DFT results

In5Ru4Np3 (space group P4/mmm)
functional: DFT-PBE
average volume per atom: 20.6 Å3/atom

Ba2ScVO6 (space group Fm-3m)
functional: DFT-r2SCAN
average volume per atom: 13.0 Å3/atom

HoN (holmium(III) nitride) (space group Fm-3m)
functional: DFT-r2SCAN
average volume per atom: 14.3 Å3/atom
experiment: volume = 14.47 Å³/atom (diffraction)

TcRuI6 (space group R3)
functional: r2SCAN+rVV10
average volume per atom: 33.3 Å3/atom

PbSO3 (lead sulphite) (space group Pnma)
functional: r2SCAN+rVV10
average volume per atom: 14.5 Å3/atom
experiment: PbSO3 (P21/m): volume = 14.77 Å³/atom (diffraction)

Fe9Ti3Si4 (space group Pm-3m)
functional: DFT-r2SCAN
average volume per atom: 11.1 Å3/atom

ZnCuPd2 (space group I4/mmm)
functional: r2SCAN+rVV10
average volume per atom: 13.3 Å3/atom

BeSO4·4H2O (space group P-4m2)
functional: r2SCAN+rVV10
average volume per atom: 9.5 Å3/atom
experiment: BeH8SO8 (I-4c2): volume = 9.49 Å³/atom (diffraction)

CrN2 (chromium dinitride) (space group Fd-3m), NSP calculation
functional: DFT-r2SCAN
average volume per atom: 20.5 Å3/atom

Mn5RhIr2 (space group Cmmm)
functional: DFT-r2SCAN
average volume per atom: 13.8 Å3/atom

La2PbI2 (space group R-3m)
functional: rev-vdW-DF2
average volume per atom: 40.1 Å3/atom

CsSbSiS4 (space group P2_1)
functional: DFT-PBE
average volume per atom: 30.3 Å3/atom

Hg (space group P6/mmm)
functional: DFT-r2SCAN
average volume per atom: 27.1 Å3/atom
experiment: Hg (P21/c): volume = 45.13 Å³/atom (diffraction)

CaO6 (space group C2/m)
functional: DFT-r2SCAN
average volume per atom: 13.3 Å3/atom

TiCsF5 (space group Fmm2)
functional: DFT-PBE
average volume per atom: 36.0 Å3/atom

Si (elemental silicon) (space group P4_12_12), NSP calculation
functional: DFT-r2SCAN
average volume per atom: 20.6 Å3/atom
experiment: Si (Fd-3m): volume = 20.02 Å³/atom (300 K, diffraction)

Ta2Se3 (space group P2_1/m)
functional: DFT-r2SCAN
average volume per atom: 20.3 Å3/atom

Na3RhTe6 (space group R-3c)
functional: r2SCAN+rVV10
average volume per atom: 28.8 Å3/atom

TcCl4 (technetium(IV) chloride) (space group Fdd2)
functional: r2SCAN+rVV10
average volume per atom: 22.8 Å3/atom
experiment: TcCl4 (Pbca): volume = 24.14 Å³/atom (100 K, diffraction)

Ni2NaS2 (space group I4/mmm)
functional: r2SCAN+rVV10
average volume per atom: 16.0 Å3/atom

LuNi4SnB (space group F-43m)
functional: DFT-r2SCAN
average volume per atom: 14.4 Å3/atom

Th2SbTe (space group R-3m)
functional: DFT-r2SCAN
average volume per atom: 32.0 Å3/atom

PH2F3 (space group Cmc2_1)
functional: r2SCAN+D4
average volume per atom: 11.1 Å3/atom

Be2NF (space group I-42d)
functional: DFT-r2SCAN
average volume per atom: 8.0 Å3/atom

Ba3Fe2O7 (space group Cmce)
functional: r2SCAN+U
average volume per atom: 14.1 Å3/atom

CoF2 (cobalt difluoride) (space group P-3m1)
functional: r2SCAN+rVV10
average volume per atom: 11.3 Å3/atom
experiment: CoF2 (P42/mnm): volume = 11.68 Å³/atom (diffraction)

MnLiCsTe2 (space group I-4m2)
functional: DFT-r2SCAN
average volume per atom: 32.8 Å3/atom

Co2AcSrO6 (space group I-4m2)
functional: DFT-r2SCAN
average volume per atom: 11.5 Å3/atom

Sc3Cs2F11 (space group Pmmm)
functional: DFT-r2SCAN
average volume per atom: 18.8 Å3/atom

tetradymite (Bi2Te2S) (space group R-3m)
functional: r2SCAN+D4
average volume per atom: 32.3 Å3/atom
experiment: volume = 32.29 Å³/atom (diffraction)

TcMo4GeB2 (space group I4/mcm)
functional: DFT-r2SCAN
average volume per atom: 12.7 Å3/atom

Zn18Ta5 (space group Pmmm), NSP calculation
functional: DFT-r2SCAN
average volume per atom: 15.1 Å3/atom